Q: What does DFT-r2SCAN give for MnLa [Pm-3m, cubic]?
A: The atomic volume is 28 Å3/atom.

Q: What does DFT-r2SCAN give for RuFeSr2O6 [P-1, triclinic]?
A: The largest atomic magnetic moment is 3.77 μ_B and the μ0M is 0.00 T.

In experiments on NiSe (P63/mmc), the volume is 15.55 Å³/atom (diffraction).
Task: estimate the DFT-PBE result for NiSe [R3m].
Answer: atomic volume 16 Å3/atom

Q: What does DFT-PBE give for ZrS (zirconium monosulfide) [P4/nmm, tetragonal]?
A: The total magnetic moment per atom is 0.0 μB/atom.

Task: estimate the DFT-PBE result for MoGdO4Cl [C2/m, monoclinic].
Answer: largest atomic magnetic moment 6.82 μ_B, μ0M 0.00 T and energy change from FM to the most stable non-FM ordering -1 meV per magnetic atom

Q: What does DFT-r2SCAN give for Co3FeMn6 [P4/nmm, tetragonal]?
A: The total magnetic moment per atom is 0.0 μB/atom.

Task: estimate the r2SCAN+rVV10 result for Bi2PtK2 [Cmcm, orthorhombic].
Answer: mass density 6.94 g/cm^3, energy relative to competing phases 2 meV per atom and cohesive energy of the solid 3.03 eV atom⁻¹

Q: What does r2SCAN+U fit to orders give for NiMn2(BO3)2 [P21212] (transition: Néel)?
A: The Curie-Weiss temperature from energy mapping is -60 K.

Q: What does DFT-HSE06 give for BiAuRb2 [Cmcm, orthorhombic]?
A: The ΔEf is -0.5 eV atom⁻¹.

When MgV2O6 (C2/m) is measured, the volume is 11.28 Å³/atom (diffraction).
Task: estimate the r2SCAN+U result for brannerite-type magnesium metavanadate [C2/m, monoclinic].
Answer: atomic volume 11 Å3/atom

Task: estimate the r2SCAN+rVV10 result for Bi3HgMg2Rb3 [Cmme, orthorhombic].
Answer: ΔEf -0.5 eV atom⁻¹

Q: What does r2SCAN+rVV10 give for RbCu2I3 [Pnma]?
A: The atomic volume is 33 Å3/atom.

Task: estimate the an optimally tuned hybrid (PBE-based, with a spin-orbit correction) result for H6O10SrS2 [P-3, trigonal].
Answer: calculated direct–fundamental bandgap difference (optimally tuned hybrid functional) 0.00 eV

Q: What does DFT-r2SCAN give for CoCr3Ba2As4 [C2/m, monoclinic]?
A: The largest atomic magnetic moment is 3.43 μ_B, the μ0M is 0.00 T, the absolute spin polarisation at the Fermi level is 0.0 % and the energy change from FM to the most stable non-FM ordering is -29 meV per magnetic atom.

Q: What does r2SCAN+U give for Ni2KO4 [R-3m, rhombohedral]?
A: The largest atomic magnetic moment is 1.65 μ_B, the μ0M is 0.00 T and the energy change from FM to the most stable non-FM ordering is -2 meV per magnetic atom.

Q: What does DFT-r2SCAN give for BeCaSiO4 [P1, triclinic]?
A: The mass density is 3.04 g/cm^3, the energy relative to competing phases is 13 meV per atom and the cohesive energy of the solid is 6.32 eV atom⁻¹.

Experiment gives AlCu3 (phase not stated) a formation enthalpy of -16.8 kcal/mol (298 K).
Task: estimate the DFT-r2SCAN result for β1-AlCu3.
Answer: ΔEf -0.2 eV atom⁻¹

Task: estimate the DFT-r2SCAN result for Eu2CN2F2 [P-3m1, trigonal] (remark: the magnetic order is undecided).
Answer: largest atomic magnetic moment 6.74 μ_B, μ0M 1.41 T and energy change from FM to the most stable non-FM ordering 0.0 meV per magnetic atom

Task: estimate the DFT-r2SCAN result for AlCa2Cl7 [C2, monoclinic].
Answer: mass density 2.10 g/cm^3 and cohesive energy of the solid 4.02 eV atom⁻¹

Task: estimate the DFT-r2SCAN result for ZnIr2OsV2 [P-4m2, tetragonal].
Answer: bulk modulus 271 GPa

Q: What does r2SCAN+U give for Au2Pd3Ni2O8 [P-1, triclinic]?
A: The ΔEf is -0.6 eV atom⁻¹.

Q: What does r2SCAN, from the elastic constants give for V2La3N6 [I4/mmm, tetragonal]?
A: The polycrystalline P-wave velocity VP is 6.53 km/s, the vt (polycrystal) is 3.65 km/s and the elastic Debye temperature is 498 K.

Task: estimate the r2SCAN linear response, mean field result for CuFeSe2 (copper iron diselenide) [I-42d, tetragonal] (transition: Néel).
Answer: mean-field Néel temperature T_N from linear-response theory 981 K

Task: estimate the DFT-HSE06 result for GaZnAsTe [Pmn2_1, orthorhombic].
Answer: calculated minimum direct energy gap 1.53 eV